Simulation summary

Crystal & Space group & Theory & Remark & Maximum zone-center phonon frequency (no LO-TO splitting) [cm⁻¹] & experiment \\
\hline
CuSbSe$_2$ & No. 166 & SevenNet-0 (machine-learned potential) & without LO-TO splitting & 154 & CuSbSe2 (Pnma): highest zone-centre phonon 223.1 cm⁻¹ (film, far-infrared FTIR) \\